Simulation summary

Formula & Symmetry & Case & Functional & Remark & Result & expt. \\
\hline
B3N2P & Fmm2 & at 1 GPa & HSE06+D3(BJ) & - & onset of strong absorption (10 per μm) 3.247 eV; reflectance at 589 nm 20.12 %; refractive index at 589 nm 2.627; extinction coefficient at 589 nm 0.001; refractive index at 193 nm 1.946; extinction coefficient at 193 nm 0.907 & - \\
orthorhombic Au$_7$Cu$_2$In$_2$ & Immm & - & MACE-MPA-0 (machine-learned potential) & - & volume 19 Å³/atom & - \\
tetragonal BaLaFeRuO$_6$ & I$\bar{4}$ & - & GGA-PBEsol & doubtful: a missing or small moment may come from starting with too little spin, or none & net magnetic moment 0.4 μB/atom & - \\
orthorhombic Ni$_4$P$_2$O$_9$ & Pnma & - & TM & - & largest spin moment on one atom 1.680 μB & - \\
TiNbCo3Al3 & Pmm2 & - & GGA-PBEsol & - & formation energy -0.3 eV/atom & - \\
orthorhombic ordered MnCl$_{0.5}$I$_{2.5}$ & Amm2 & - & optPBE-vdW & - & net magnetic moment 1.0 μB/atom & - \\
C4H12Cl2PtS2 & P21/c & at 1 GPa & HSE06+D3 & - & longest distance from C to its first shell of neighbours 1.089 Å; change in volume -7.112 % & - \\
tetragonal lead hafnate & I4/m & at 5 GPa & AK13 & - & calculated smallest direct gap 3.252 eV & PbHfO3 (perovskite, Pbam) at ambient pressure: band gap 3.4 eV (optical measurement) \\